At the MACE-MPA-0 (machine-learned potential) level, orthorhombic Al2BP3 in Imm2 ((001) in-plane biaxial strain of +2.25%) shows an elastic strain energy of 6.364 meV/atom and a mean in-plane stress σ∥ (positive = tensile) of 2.539 GPa.
At the PET-OMAD-S (machine-learned potential) level, rhombohedral KYS2 in R-3m ((11-20) in-plane biaxial strain of +2%) (remark: without LO-TO splitting) shows an ω_max(Γ) of 260 cm^-1.
At the PET-OMAD-S (machine-learned potential) level, hexagonal YSi2 in P6/mmm shows an E_form of -0.62 eV atom⁻¹.
According to DFT (r2SCAN), SrMgS4 in I222 has a lowest optical phonon frequency at Γ (imaginary shown as negative) of 97.16 cm^-1, an average high-frequency dielectric constant of 5.299 and an orientationally averaged refractive index in the long-wavelength limit of 2.302.
According to DFT-PBEsol, Al7P2AsSb4 in R3m has a mh* (harmonic average over directions) of 0.237 m₀, a Voigt–Reuss–Hill shear modulus of 33.41 GPa, a VRH Young's modulus of 84.99 GPa, an elastic stiffness constant C11 of 111.3 GPa and an elastic stiffness constant C12 of 38.56 GPa.
According to B1WC, CsInCl3 in Fm-3m has a computed direct gap Eg,dir of 2.720 eV. As measured, CsInCl3 (charge-ordered distorted double perovskite, I4/m) has an optical gap of 2.9 eV (300 K, optical absorbance in diamond anvil cell).
According to DFT (r2SCAN), orthorhombic BaPtO3 in Cmcm has a Debye temperature from elastic wave velocities of 370.7 K.
According to hybrid DFT (HSE06), tetragonal HfPdNi2Ge2 in P4mm ((001) in-plane biaxial strain of +3%) has a computed energy gap of 0.00 eV.
At the hybrid DFT (HSE06) level, RuSi in Pnma (on the lattice of PtSi) shows an electronic density of states near the Fermi level (within about 0.2 eV) of 0.535 states/eV per atom.
According to PET-OMat-S (machine-learned potential), orthorhombic TaVNi6 in Cmmm has a transverse sound velocity vt of the polycrystalline aggregate of 2.955 km s⁻¹ and a Debye temperature from elastic wave velocities of 432.8 K.
At the Stillinger-Weber (force field) level, Cd5SSe3Te in R3m (+2.4% uniaxial strain along [11-20], other dimensions held) (remark: without LO-TO splitting) shows an ω_max(Γ) of 345 cm^-1.
According to MS-B86bl, hexagonal MgScCu2 in P6_3/mmc has an E_form of -0.20 eV atom⁻¹.
According to DFT-PBEsol, orthorhombic Ag2GeTe2S in Cmc2_1 has a lowest optical phonon frequency at Γ (imaginary shown as negative) of 24.61 cm^-1.
At the DFT (r2SCAN) level, orthorhombic ordered KNa0.75Li0.25S0.5Se0.5 in Fmm2 shows a static dielectric constant ε0 of 8.5.
At the DFT-PBEsol level, trigonal Sc3GeTe2 in P-3m1 shows an E_form of -1.12 eV atom⁻¹.
According to r2SCAN+D4, Al3P2As in I-4m2 has an E_form of -0.69 eV atom⁻¹.
According to TASK, trigonal AlSiCN in P3m1 (at 4 gigapascals) has a computed direct gap Eg,dir of 5.822 eV.
At the hybrid DFT (HSE06) level, triclinic ZnFeP2O7 in P1 shows a net magnetic moment μ of 0.36 μB per atom.
At the rVV10 level, monoclinic ZrTeS4 in P2/m ([100], [010] shear strain component = +3.6%) shows a computed direct gap Eg,dir of 1.058 eV.
At the DFT (r2SCAN) level, hexagonal ordered Ba0.5Ca0.5 in P6_3/mmc (using the BaSr cell parameters) shows an electronic density of states near the Fermi level (within about 0.2 eV) of 1.464 states/eV per atom, a mean magnitude of the group velocity on the Fermi surface of 2.577 10⁵ m/s, a directionally averaged bare plasma frequency of 2.294 eV, an intraband plasma frequency ωp (E ∥ ab) of 2.525 eV, a c-axis unscreened plasma energy of 1.742 eV and a mean ρ0 × λ over crystal directions of 30.51 10⁻¹⁶ Ω m².
According to r2SCAN+SOC, rhombohedral SrIn2P2 in R-3m has a computed energy gap of 0.65 eV.
At the DFT (LDA) level, cubic VRuIrGa in F-43m shows a net magnetic moment μ of 0.20 μB per atom.
At the DFT-PBEsol level, orthorhombic TaW2MoP4 in Pmm2 shows a lowest optical phonon frequency at Γ (imaginary shown as negative) of 99.73 cm^-1, an electron-phonon coupling constant λ of 0.318 and an electron MFP at 300 K of 7.673 nm.
At the DFT-PBEsol level, monoclinic ordered Mg0.25Cd0.25Hg0.5S in Pm shows an E_form of -0.61 eV atom⁻¹.